Computed values

At the DFT (PBEsol) level, La2AuSi (Pmmm) shows a mean density of states in a window of roughly ±0.2 eV centred on E$_F$ of 0.717 states/eV per atom, an average Fermi velocity of 3.595 10⁵ m/s, a modulus of rigidity (Hill average) of 21.32 GPa, a Hill Young's modulus E$_H$ of 58.11 GPa, an orientationally averaged unscreened plasma frequency of 3.986 eV and a ρ × λ (directional average) of 16.68 10⁻¹⁶ Ω m².
According to DFT (PBEsol), trigonal Lu$_2$O$_2$Te (No. 164) has a volume of 17.4 Å³/atom.
At the HSE06 hybrid DFT level, Zr2GaP (R-3m) (remark: without LO-TO splitting) shows an ω$_{max}$(Γ) of 377 cm^-1.
According to DFT (PBEsol), cubic trihafnium tetranitride (No. 220) (uniaxial strain ∥ [110]: +3%, transverse dimensions constant) (remark: without LO-TO splitting) has an ω$_{max}$(Γ) of 666 cm^-1.
At the DFT (PBEsol) level, rhombohedral Ag$_2$PdLa (No. 160) shows a formation energy of -0.34 eV per atom.
At the r2SCAN meta-GGA level, rhombohedral Ga$_4$BSb$_5$ (No. 160) shows a formation energy of -0.02 eV per atom.
At the r2SCAN meta-GGA level, tetragonal ZnAgAu$_2$ (No. 123) (P = 6 GPa) shows a mean density of states in a window of roughly ±0.2 eV centred on E$_F$ of 0.251 states/eV per atom and an average Fermi velocity of 11.22 10⁵ m/s.
At the DFT (PBEsol) level, tetragonal ZrHfN$_2$O (No. 107) (remark: doubtful) shows an orientationally averaged effective hole mass (harmonic average) of 0.582 m_e.
At the DFT (PBEsol) level, cubic Ga$_3$BN$_4$ (No. 215) shows a volume of 9.8 Å³/atom.
According to SG4, MoRu3Ge2 (P4/mmm) has a formation energy of -0.23 eV per atom.
According to r2SCAN+D3(BJ), tetragonal CaK$_2$GeO$_4$ (No. 82) has an effective mass of electrons of 0.44 m_e.
According to DFT (PBEsol), trigonal AlGa$_3$N$_3$P (No. 156) has a lowest zone-centre optic mode frequency (negative when imaginary) of 80.94 cm^-1.
At the GW (G0W0 from PBE) level, half-Heusler BiNiY (P = 4 GPa) shows a calculated E$_g$^dir of 1.405 eV.
According to r2SCAN meta-GGA, CuPt-type In$_{0.5}$Al$_{0.5}$P (under biaxial strain of -1% in the (0001) plane) has a strain energy per atom of 2.492 meV atom⁻¹ and a mean in-plane stress σ$_∥$ (positive = tensile) of -1.750 GPa.
According to PET-MAD-S 1.6 (machine-learned potential), monoclinic InZnF$_5$ (No. 15) has a modulus of rigidity (Hill average) of 34.56 GPa, a Hill Young's modulus E$_H$ of 92.95 GPa, a Poisson's ratio (Voigt–Reuss–Hill average) of 0.345, a polycrystalline P-wave velocity of 5.479 km s⁻¹, an aggregate shear-wave velocity V$_S$ of 2.667 km s⁻¹ and a θ$_D$^el of 375.3 K.
At the r2SCAN+rVV10 level, rhombohedral GeBi$_2$Te$_4$ (No. 166) (-0.75% [1$\bar{1}$00] uniaxial strain) shows a lowest zone-centre optic mode frequency (negative when imaginary) of 29.71 cm^-1.
At the DFT-LDA level, monoclinic SnHgCu$_2$Se$_3$Te (No. 8) (under biaxial strain of -1.5% in the (010) plane) shows a volume of 25.0 Å³/atom.
At the SevenNet-0 (machine-learned potential) level, Lu2BiPO8 (C2) shows a modulus of rigidity (Hill average) of 36.61 GPa, a Hill Young's modulus E$_H$ of 100.9 GPa, a Poisson's ratio (Voigt–Reuss–Hill average) of 0.378, a polycrystalline P-wave velocity of 4.764 km s⁻¹, an aggregate shear-wave velocity V$_S$ of 2.109 km s⁻¹ and a θ$_D$^el of 308.9 K.
At the r2SCAN meta-GGA level, tetragonal AlInMgTe$_4$ (No. 82) (-2% [100] uniaxial strain) shows a static relative permittivity of 9.5.
According to r2SCAN meta-GGA, CdTl4P4S (R3m) has a volume of 27.3 Å³/atom.
Experimentally, Cd0.25Zn0.75S (alloy, P63mc) has a band gap of 3.2 eV (film, optical absorption). At the HSE06 hybrid DFT level, tetragonal ordered Cd$_{0.25}$Zn$_{0.75}$S (No. 115) shows a calculated band gap of 2.90 eV.
At the DFT (PBEsol) level, TaCo2Cu (P4/mmm) shows an intrinsic resistivity at 300 K of 10.1 uOhm cm.
According to MACE-MPA-0+D3(BJ) (machine-learned potential), In5SnBi3Te (P1) has a θ$_D$^el of 127.3 K.
At the MS2 level, cubic GaLa$_2$Ge (No. 225) shows a formation energy of -0.64 eV per atom.
At the DD-r2SCANH level, rhombohedral NaB$_2$NbO$_6$ (No. 148) shows a calculated E$_g$^dir of 6.550 eV.
According to DFT (PBEsol), orthorhombic Zn$_2$Pd$_3$CdMg$_2$ (No. 71) (remark: without LO-TO splitting) has an ω$_{max}$(Γ) of 273 cm^-1.
At the DFT (PBEsol) level, rhombohedral Zn$_3$Cd$_2$S$_4$Te (No. 160) shows a calculated band gap of 0.00 eV.
At the DFT (PBEsol) level, HfFePt2 (P4/mmm) (remark: doubtful: it relaxed to a cell whose proportions differ from the given one's by over 8%) shows a volume of 15.0 Å³/atom.
According to r2SCAN meta-GGA, cubic ZnCuTiMg (No. 216) (under biaxial strain of +3% in the (110) plane) (remark: without LO-TO splitting) has an ω$_{max}$(Γ) of 292 cm^-1.
At the r2SCAN meta-GGA level, rhombohedral indium gallium zinc oxide (No. 160) (under biaxial strain of -1% in the (0001) plane) shows a volume of 11.6 Å³/atom.
According to DD-RSH-CAM, cubic Pb$_2$Lu$_2$O$_7$ (No. 227) (lattice parameters set to Lu$_2$Sn$_2$O$_7$ values) has a calculated band gap of 3.57 eV.
At the r2SCAN+rVV10 level, orthorhombic FeAs$_2$O (No. 26) (-3.6% [100] uniaxial strain) shows a calculated band gap of 0.67 eV.